[r2SCAN] cubic BST 50/50 (BaSrTi2O6) (Fm-3m, no. 225): density = 5.603 g/cm³, mean nearest-neighbour distance = 2.140 angstrom, lattice parameter a = 7.905 angstrom, average distance from Sr to its 12 nearest neighbors = 2.795 angstrom, average distance from Ba to its 12 nearest neighbors = 2.795 angstrom
[HSE06] hexagonal SrPdIn (P-6m2, no. 187) (remark: doubtful: it includes the strain energy of another functional's geometry): E_f = -0.65 eV atom⁻¹
[HSE06] rhombohedral RuCuBi2O6 (R3, no. 146), under an applied pressure of 4 GPa (remark: not the ground state; doubtful): atomic volume = 12.7 Å³ per atom
[PBEsol+DMFT] hexagonal TiPdGe (P-62m, no. 189): maximum long-time d-shell magnetic moment in the paramagnetic phase = 0.151 μ_B, max. instantaneous d moment = 1.642 μ_B, quasiparticle mass enhancement factor m*/mb = 1.193
[PBEsol] AgGe2SiP4 (Fmm2): E_f = -0.02 eV atom⁻¹
[GFN1-xTB (tight binding)] orthorhombic Ga5P4As (Imm2, no. 44): atomic volume = 22.8 Å³ per atom
[AM05] trigonal AlGaN2 (P3m1, no. 156), SL with (m, n) = (3, 3): atomic volume = 10.9 Å³ per atom
[PET-OMAD-S+D3(BJ) (machine-learned potential)] rhombohedral MgTl2Se4 (R-3m, no. 166), at the lattice parameters of MgIn2Se4 (remark: without LO-TO splitting): highest phonon wavenumber at q = 0 (without LO–TO splitting) = 272 cm⁻¹
[PET-MAD-S 1.6 (machine-learned potential)] hexagonal BaCu3B2 (P6/mmm, no. 191): atomic volume = 13.6 Å³ per atom
[r2SCAN] tetragonal YZrAs (P4/nmm, no. 129): phonon-limited in-plane resistivity ρab at 300 K = 32.70 micro-ohm cm, phonon-limited resistivity along the c axis at 300 K = 151.3 micro-ohm cm, electron-phonon coupling constant λ = 0.440, electron mean free path λ (300 K) = 3.628 nm
[vdW-DF-cx] monoclinic CaH4S2Br2 (C2/m, no. 12): electron effective mass = 0.71 mₑ
[PBEsol] anti-CdCl2-type yttrium hypocarbide: atomic volume = 22.3 Å³ per atom; vs measured: volume 22.71 Å³/atom (diffraction)
[LDA] Al2B3N5 (R3m): atomic volume = 7.5 Å³ per atom
[RS-DDH] PbHgSSe (P63mc), at 1 GPa: calculated lowest direct bandgap = 1.408 eV
[HSEsol] monoclinic Mo3Pt (P2/m, no. 10): electronic DOS in a window of about ±0.4 eV centered on the Fermi energy = 0.614 states/eV per atom
[PBEsol] orthorhombic Ca2Zn2Al (Immm, no. 71): electronic DOS in a window of about ±0.2 eV centered on the Fermi energy = 0.475 states/eV per atom
[PBEsol] monoclinic Hg2Zn2Se3Te (Cm, no. 8), (001) plane strained biaxially by -2.4%: strain energy Es = 6.789 meV per atom, mean biaxial stress (tension positive) = -1.702 GPa
[PBEsol] tetragonal moly disulfide (MoS2) (P4_2/mnm, no. 136): calculated bandgap energy = 0.00 eV
[r2SCAN] YAlSi (Cmcm): electronic DOS in a window of about ±0.2 eV centered on the Fermi energy = 0.257 states/eV per atom, isotropically averaged Drude plasma energy = 3.411 eV, (ρλ)_avg over directions = 28.20 10⁻¹⁶ Ω m²
[PBEsol] La3Bi6SbAs2 (C2/m), +0.5% biaxial strain in the (010) plane: electronic DOS in a window of about ±0.4 eV centered on the Fermi energy = 0.553 states/eV per atom, strain energy Es = 0.517 meV per atom, mean biaxial stress (tension positive) = 0.581 GPa
[PBEsol] orthorhombic Zr2CN (Pmmn, no. 59), at the lattice parameters of Nb2CN: electron-phonon coupling constant λ = 0.324, electron mean free path λ (300 K) = 15.63 nm
[vdW-DF-C09] tetragonal Ni3Pd (I4/mmm, no. 139): electronic DOS in a window of about ±0.2 eV centered on the Fermi energy = 1.684 states/eV per atom, mean Fermi velocity ⟨vF⟩ = 2.416 10⁵ m/s, spin polarization around the Fermi energy = -78.54 %, largest single-site spin moment (m_max) = 0.684 μ_B
[HSE06] Sc2In2N (R-3m): electronic DOS in a window of about ±0.2 eV centered on the Fermi energy = 0.459 states/eV per atom
[OFR2] orthorhombic TiMoRuPt (Pmmm, no. 47): electronic DOS in a window of about ±0.2 eV centered on the Fermi energy = 0.978 states/eV per atom, mean Fermi velocity ⟨vF⟩ = 4.548 10⁵ m/s
[LDA] tetragonal Ta8CoSi3 (P422, no. 89) (remark: doubtful: it includes the strain energy of another functional's geometry): alloy formation enthalpy from the I4/mcm parent compounds Ta2Si and Ta2Co = -24.77 meV per atom
[r2SCAN] tetragonal Be2Mg2STe3 (P-4m2, no. 115): atomic volume = 25.3 Å³ per atom
[PBEsol] cubic KBaSb (F-43m, no. 216) (remark: without LO-TO splitting): highest phonon wavenumber at q = 0 (without LO–TO splitting) = 118 cm⁻¹
[r2SCAN+D3(BJ)] rhombohedral BiGaSe3 (R3m, no. 160): E_f = -0.44 eV atom⁻¹
[r2SCAN] TiIrRuCu (Pmmm): resistivity ρ at 300 K = 20.5 micro-ohm cm
[r2SCAN] Cu10SnGe (C2/m), at 1.5 GPa: lattice parameter a = 7.597 angstrom, lattice parameter b = 7.595 angstrom, lattice constant c = 5.523 angstrom, density = 9.165 g/cm³, mean nearest-neighbour distance = 2.521 angstrom, minimum first-shell distance around Sn = 2.615 angstrom
[r2SCAN+SOC] orthorhombic Pd2B (Pnnm, no. 58): electronic DOS in a window of about ±0.4 eV centered on the Fermi energy = 0.254 states/eV per atom
[r2SCAN+D3(BJ)] monoclinic Zn3Sb6Se2S (Cm, no. 8): average distance from Se to its 3 nearest neighbors = 2.438 angstrom, average distance from S to its 3 nearest neighbors = 2.306 angstrom